Calculations on NiSbO3F [Cc] with r2SCAN+U yield an atomic volume of 11.2 Å³ per atom.

With HSE06 hybrid DFT, we obtain for YOF [No. 29] an atomic volume of 13.8 Å³ per atom. In experiments on YOF (R-3m), the volume is 13.10 Å³/atom (diffraction).

With r2SCAN+rVV10, we obtain for CsNb₃O₂N₄ [No. 71] an atomic volume of 16.0 Å³ per atom.

Calculations on KBi₂O₄ [No. 155] with r2SCAN+rVV10 yield an atomic volume of 20.8 Å³ per atom.

Calculations on Sr5Pd2Pb [I4/mcm] with r2SCAN meta-GGA yield an atomic volume of 33.8 Å³ per atom.

With DFT (PBEsol), we obtain for Lu2Se3 [P21/m] an atomic volume of 24.0 Å³ per atom.

With r2SCAN+D4, we obtain for BiBO3 [R3m] an atomic volume of 12.1 Å³ per atom. As measured, BiBO3 (P21/c) has a volume of 13.07 Å³/atom (diffraction).

Calculations on LiTi₅Sn₃ [No. 189] with DFT (PBE) yield an atomic volume of 18.4 Å³ per atom.

With DFT (PBE), we obtain for Sm₃Rh₂ [No. 148] an atomic volume of 24.8 Å³ per atom. Experimentally, it has a volume of 24.08 Å³/atom (diffraction).

With r2SCAN+rVV10, we obtain for PaCI [No. 12] an atomic volume of 24.2 Å³ per atom.

With DFT (PBE), we obtain for Sr₃SeCl₄ [No. 11] an atomic volume of 30.6 Å³ per atom.

Calculations on Ba5Ti3O11 [Amm2] with r2SCAN meta-GGA yield an atomic volume of 14.8 Å³ per atom.

Calculations on Li3NiCo4O8 [R-3m] with r2SCAN meta-GGA yield an atomic volume of 8.4 Å³ per atom.

Calculations on ZnHf(BO3)2 [R-3] with HSE06 hybrid DFT yield an atomic volume of 9.9 Å³ per atom.

With r2SCAN meta-GGA, we obtain for Pt₂AuB₂ [No. 194] (no spin) an atomic volume of 13.1 Å³ per atom.

Calculations on Mn(HCO₃)₂ [No. 61] with r2SCAN+U+rVV10 yield an atomic volume of 9.6 Å³ per atom.

With DFT (PBE), we obtain for BaPtAl₄Si₂ [No. 123] an atomic volume of 19.5 Å³ per atom.

With r2SCAN meta-GGA, we obtain for ScPtSn [No. 190] an atomic volume of 19.5 Å³ per atom. Experimentally, it has a volume of 19.13 Å³/atom (diffraction).

Calculations on Ni₆Ge₂P [No. 189] with r2SCAN meta-GGA yield an atomic volume of 11.5 Å³ per atom.

Calculations on RbKFe₂O₄ [No. 82] with r2SCAN meta-GGA yield an atomic volume of 16.2 Å³ per atom.

Calculations on Li₇N₂F [No. 186] with r2SCAN meta-GGA yield an atomic volume of 9.7 Å³ per atom.

Calculations on K2HfAs2 [Ibam] with r2SCAN+rVV10 yield an atomic volume of 33.0 Å³ per atom.

With r2SCAN meta-GGA, we obtain for ThPd₂Sn [No. 225] (no spin) an atomic volume of 21.1 Å³ per atom.

Calculations on Mn₅N₃ [No. 139] with r2SCAN meta-GGA yield an atomic volume of 10.8 Å³ per atom.